Simulation summary

When AlN (space group F-43m) is calculated with MACE-MPA-0 (machine-learned potential), the volume is 10.7 Å^3/atom. Experiment gives AlN (P63mc) a volume of 10.43 Å³/atom (diffraction). When 2H delafossite CuGaO2 (-1.5% biaxial strain parallel to (0001)) is calculated with PBEsol+D3(BJ), the volume is 10.7 Å^3/atom. Experiment gives unstrained CuGaO2 (R-3m) a volume of 11.32 Å³/atom (diffraction). We ran MACE-MPA-0 (machine-learned potential) on tetragonal ordered BaZr0.5Ti0.5O3 (space group P4mm) (initial symmetry: Cm (No. 8)) and found that its volume is 14.5 Å^3/atom. When antifluorite Mg2Ge (space group Fm-3m) is calculated with MACE-MPA-0 (machine-learned potential), the volume is 21.7 Å^3/atom. When tetragonal Ti3SnS8 (space group P-4m2) (P = 10 GPa) is calculated with GGA-PBE, the volume is 17.5 Å^3/atom. When tetragonal ordered BaSe0.5S0.5 (space group P4/mmm) (+3.6% biaxial strain parallel to (001)) is calculated with GGA-PBE, the volume is 37.5 Å^3/atom. When rhombohedral Bi2Te3 (space group R-3m) (-1% biaxial strain parallel to (0001)) is calculated with GFN1-xTB (tight binding), the volume is 30.1 Å^3/atom. In experiments on unstrained Bi2Te3 (R-3m), the volume is 33.95 Å³/atom (diffraction). When orthorhombic Pb3ZrTi2O9 (space group Pmm2) (-1% biaxial strain parallel to (001)) is calculated with r2SCAN meta-GGA, the volume is 13.6 Å^3/atom. We ran PBE+U on K2VO3 (space group Cmcm) and found that its volume is 16.3 Å^3/atom. When rhombohedral ordered Ta0.75Nb0.25Co2 (space group R3m) is calculated with PET-OMat-S (machine-learned potential), the volume is 12.6 Å^3/atom. We ran PET-OMAD-S (machine-learned potential) on orthorhombic ordered PbS0.5Se0.5 (space group Pmm2) (under uniaxial strain of +0.5% in the [010] direction) and found that its volume is 27.2 Å^3/atom. When SiO2 (space group Pna21) (+3.6% uniaxial strain along [001]) is calculated with PET-OMAD-S (machine-learned potential), the volume is 15.7 Å^3/atom. Experiment gives unstrained SiO2 (P3121) a volume of 12.58 Å³/atom (diffraction). We ran PET-OMat-S (machine-learned potential) on orthorhombic Ni3Ag3Al2 (space group Pmm2) (-2% biaxial strain parallel to (001)) and found that its volume is 14.0 Å^3/atom. We ran GGA-PBEsol on trigonal ordered In0.5Ga0.125Sc0.375N (space group P3m1) and found that its volume is 14.5 Å^3/atom. When CuPt-type In0.5Ga0.5P is calculated with MACE-MPA-0+D3(BJ) (machine-learned potential), the volume is 23.1 Å^3/atom. We ran PET-MAD-S 1.6+D3(BJ) (machine-learned potential) on monoclinic InTaS2Se2 (space group Pm) (+1% biaxial strain parallel to (100)) and found that its volume is 23.8 Å^3/atom. When orthorhombic YZr2Ni3Al3 (space group Imm2) is calculated with GGA-PBE, the volume is 16.7 Å^3/atom. When tetragonal ordered CuIn0.5Al0.5Se2 (space group I-4) (under uniaxial strain of +3% in the [100] direction) is calculated with PET-OMat-S (machine-learned potential), the volume is 23.9 Å^3/atom. We ran CHGNet 0.3.0+D3(BJ) (machine-learned potential) on tetragonal ordered CdSe0.5S0.5 (space group P-4m2) (under uniaxial strain of -1% in the [100] direction) and found that its volume is 26.9 Å^3/atom. We ran GGA-PBE on hexagonal Ni6BSn2 (space group P-62m) and found that its volume is 12.7 Å^3/atom. When tetragonal RhPt (space group P4/mmm) (-0.8% biaxial strain parallel to (110)) is calculated with optB88-vdW, the volume is 14.9 Å^3/atom. When orthorhombic Na2AuP (space group Cmcm) (under uniaxial strain of -0.5% in the [001] direction) is calculated with GGA-PBE, the volume is 22.1 Å^3/atom. We ran r2SCAN+SOC on TaNbBi2 (space group Cm) and found that its volume is 22.9 Å^3/atom. We ran GGA-PBEsol on cubic PtLiSi (space group F-43m) (+1% biaxial strain parallel to (001)) and found that its volume is 15.3 Å^3/atom.